Calculated properties

| formula | space group | system | functional | remark | result | measured |
|---|---|---|---|---|---|---|
| PdPt2Sb2 | R-3m | - | PBEsol+DMFT | - | largest lasting moment of a d shell in the paramagnet 0.000 μB; largest instantaneous moment of a d shell 0.709 μB; mass enhancement of the quasiparticles 1.007 | - |
| Na2Li4AcScP4 | No. 12 | - | vdW-DF-cx | doubtful: it includes the strain energy of another functional's geometry | energy of mixing from NaLi2AcP2 and NaLi2ScP2 in the P-3m1 structure 50.80 meV/atom | - |
| NbRhPtZn | No. 22 | - | DFT (PBEsol) | doubtful: it relaxed to a cell whose proportions differ from the given one's by over 8% | volume 14.6 Å³/atom | - |
| GeTi2SiSb2 | No. 115 | - | DFT (r2SCAN) | - | density of states within about 0.2 eV of the Fermi level 0.430 states/eV per atom; Drude plasma energy (mean over directions) 4.001 eV; Drude plasma energy (in the basal plane) 4.601 eV; Drude plasma energy (along c) 2.387 eV; resistivity times mean free path, ρλ (mean over directions) 16.78 10⁻¹⁶ Ω m²; resistivity times mean free path, ρλ (in the basal plane) 12.77 10⁻¹⁶ Ω m² | - |
| Be2PAt | I-42d | - | PET-MAD-S 1.6+D3(BJ) (machine-learned potential) | without LO-TO splitting | top optical phonon 672 cm-1 | - |
| La3YIn4S12 | No. 6 | - | MS0 | - | computed smallest direct gap 2.039 eV | - |
| TaPt2 | Immm | - | hybrid DFT (HSE06) | - | volume 15.7 Å³/atom | TaPt2 (Cmcm): volume = 15.90 Å³/atom (diffraction) |
| Hf2PtS6 | No. 164 | -2% [11-20] uniaxial strain | DFT-LDA | - | computed band gap 0.65 eV | - |